Computed values

formula  symmetry  system  method  calculated band gap Eg [eV]  experiment
orthorhombic BeCu2SnSe4  Ama2, orthorhombic  -  sX-LDA  0.00  -
Hf2AlO  P63/mmc  -  HSE06 hybrid DFT  0.00  -
monoclinic TaTiSi3C5  Cm, monoclinic  +1% [001] uniaxial strain  DFT (PBEsol)  0.00  -
tetragonal CO2  P42/mnm, tetragonal  relaxed from P41212  HSE06 hybrid DFT  8.43  -
antifluorite Rb2O  -  external pressure of 0.5 GPa  HSE06 hybrid DFT  2.71  -
trigonal Mg4S2SeTe  P3m1, trigonal  -  HSE06@PBE  2.24  -
monoclinic SnGe5  Cm, monoclinic  external pressure of 1 GPa  r2SCAN meta-GGA  0.00  -
PI5  P4/nmm  -  M06-SX  0.00  -
monoclinic K2PbSnGeS4  Cm, monoclinic  -  MS2  1.10  -
orthorhombic HfSe2  Pca21, orthorhombic  -  HSE06 hybrid DFT  1.50  HfSe2 (1T): band gap = 1.1 eV (indirect)
rhombohedral Al7N2P3As2  R3m, rhombohedral  -  DFT (PBEsol)  0.00  -
Ti3Ru4Ni2Al3  P-3m1  P-3m1 order with 67% unlike pairs  WC  0.00  -
ScBi2Se4  R-3m  -  vdW-DF3-opt1  0.00  -
α-Ga2O3  R-3c  +2.25% shear strain between [0001] and [11-20]  HSE06 hybrid DFT  4.60  unstrained Ga2O3 (α, corundum, R-3c): band gap = 5.1 eV
monoclinic C4H9PO4S  Pc, monoclinic  ε = +3% along [001], all other strain components zero  r²SCAN0  6.42  -
rhombohedral Pb3CdTe4  R-3m, rhombohedral  -  HSE12+SOC  0.55  -
rhombohedral Li2SiSO6  R3, rhombohedral  -  PBE0+SOC  7.97  -
orthorhombic ordered PbGe0.75Sn0.25  Cmm2, orthorhombic  +3% equibiaxial strain in (100)  HSE06 hybrid DFT  0.00  -
Zr8OsRu  P-1  +1.6% uniaxial strain along [001], other dimensions held  r2SCAN meta-GGA  0.00  -
Pb6SiS8  F-43m  -  DFT (PBEsol)  1.96  -
In2Si2O7  C2/m  +2% uniaxial strain along [001], other dimensions held  DFT (PBEsol)  2.72  -
orthorhombic ordered In0.625Ga0.375As  Pmm2, orthorhombic  Pmm2 ordering, 54% unlike pairs  revPBE0  1.15  -
orthorhombic Ca2CdPBi  Cmc21, orthorhombic  -2.25% [100] uniaxial strain  HSE06 hybrid DFT  0.64  -
trigonal MgZn5Se2Te4  P3m1, trigonal  lattice fixed to that of MgCd5Se2Te4  rev-vdW-DF2  0.31  -
Bi2Se2Te  R3m  +3% biaxial strain in the (0001) plane, other dimensions held  HSE06+D3  0.82  unstrained Bi2Se2Te (alloy, R-3m): band gap = 0.25 eV (ARPES at 10-80 K)
CuCoSnS4  Imma  -  DFT (PBEsol)  0.18  -
wurtzite-stannite Ag2HgSnSe4  -  +2% [001] uniaxial strain  HSE06 hybrid DFT  0.45  -
triclinic C20H16Br2  P-1, triclinic  -  HSE06+D3  4.19  -
rhombohedral ZrRh4Ga3  R-3m, rhombohedral  -2% equibiaxial strain in (0001)  WC  0.00  -
β-PbO  Pbcm, orthorhombic  -1% [010] uniaxial strain  rev-vdW-DF2  2.00  unstrained PbO (orthorhombic, Pbcm): band gap = 2.67 eV (300 K, indirect)
rhombohedral Cd6S5Te  R3, rhombohedral  external pressure of 3 GPa  optB86b-vdW  0.93  -
tetragonal Pd5CuSn4  P4/mmm, tetragonal  -  DFT (PBEsol)  0.00  -